Calculated properties

When TaNbC2 (P-6m2, no. 187) is calculated with PET-OMat-S (machine-learned potential), the lowest optical phonon at the zone centre (negative if imaginary) is 140.8 cm⁻¹.

When elpasolite Cs2KGaF6 is calculated with PET-OMAD-S (machine-learned potential), the longitudinal speed of sound in a polycrystal is 3.695 km/s, the transverse speed of sound in a polycrystal is 2.019 km/s and the elastic Debye temperature is 256.2 K.

We ran PET-MAD-S 1.6 (machine-learned potential) on an atomically thin sheet of ZrSnSe4 (-1.5% biaxial strain in its plane) and found that its energy relative to the unstrained cell is 4.641 meV/atom and its mean in-plane stress, positive in tension is -1.193 N/m.

We ran GGA-PBE on MgMn6Sn6 (P6/mmm) (spins alternating (0001) planes) and found that its net moment is 0.0 μB per atom.

When BaSnS2 (P21/c) is calculated with LDA, the calculated smallest direct gap is 1.733 eV. When it is measured, the band gap is 2.4 eV (monoclinic).

When NbP (I4_1md, no. 109) is calculated with rSCAN (remark: without LO-TO splitting), the top optical phonon is 390 cm⁻¹. As measured, NbP (I41md) has a highest zone-centre phonon of 391 cm⁻¹ (single crystal, Raman at room temperature).

We ran r²SCAN on SnSiO4 (Cmmm, no. 65) (+4.5% shear strain between [001] and [010]) and found that its mean electron mass is 0.30 electron masses.

We ran r²SCAN on Ba2BiSbO6 (R-3, no. 148) and found that its energy relative to the Fm-3m structure is -7.61 meV/atom.